Formula, Symmetry, System, experiment, Functional, Remark, Result
ordered AlAs0.5Sb0.5, "P-4m2, no. 115", -, -, LDA, -, E_f -0.3 eV/atom
alpha-platinum dioxide, "P-3m1, no. 164", -, "highest zone-centre phonon = 560 cm⁻¹ (α, Eg, highest of Raman-active modes only, Raman scattering)", LDA, without LO-TO splitting, maximum zone-center phonon frequency (no LO-TO splitting) 578 cm⁻¹
Y2TaAsO8, Cm, -2% biaxial strain in the (100) plane, -, r²SCAN, -, electron band mass 1.58 m_0
PtHgPb4, "I422, no. 97", -, -, PBE, -, density of states N(E) averaged over approximately EF ± 0.2 eV 0.411 states/eV per atom
carbon dioxide, "P42/mnm, no. 136", -, -, PBE0, -, calculated minimum direct band gap 3.457 eV
ordered Ga0.625Al0.375Te, "P3m1, no. 156", -, -, r²SCAN, doubtful: it includes the strain energy of another functional's geometry, E_f -0.5 eV/atom
Bi2RuCoO6, "P4/mmm, no. 123", -, -, PBEsol, -, calculated Eg 0.0 eV
B2 TiZn, "Pm-3m, no. 221", "+1.6% biaxial strain in the (001) plane, other dimensions held", -, WC, -, min. optical phonon freq. at Γ (imag. as negative) 233.7 cm⁻¹
24R-silicon carbide, "R3m, no. 160", +2.4% biaxial strain in the (0001) plane, "unstrained SiC (cubic, F-43m): smallest direct gap = 6.0 eV (300 K)", GFN1-xTB (tight binding), -, calculated minimum direct band gap 2.814 eV
Mg2PBr, "R3m, no. 160", on the lattice of Mg2PI, -, vdW-DF-cx, -, G_Hill 7.10 GPa; E_VRH 17.64 GPa; second-order elastic constant C11 53.98 GPa; second-order elastic constant C12 26.90 GPa; second-order elastic constant C13 2.42 GPa
chalcopyrite CdGeP2, I-42d, -, melting point = 1060 K (approximate), r²SCAN, -, melting point 1068 K
BaAu5, P6/mmm, -, volume = 21.23 Å³/atom (diffraction), CHGNet 0.3.0 (machine-learned potential), -, mean atomic volume 23 A^3/atom
AuSbPI, "Pmc21, no. 26", at 2 GPa, -, PBE+D3(BJ), -, mean atomic volume 24 A^3/atom
rutile niobium dioxide, -, -, NbO2 (I41/a): volume = 11.68 Å³/atom (diffraction), SevenNet-l3i5 (machine-learned potential), -, mean atomic volume 12 A^3/atom
Mn6ZnGeC2, "P4/mmm, no. 123", -, -, PBEsol, -, E_f -0.1 eV/atom
InB2N3, "Cmc21, no. 36", -1.5% biaxial strain in the (100) plane, -, PBEsol, without LO-TO splitting, maximum zone-center phonon frequency (no LO-TO splitting) 1066 cm⁻¹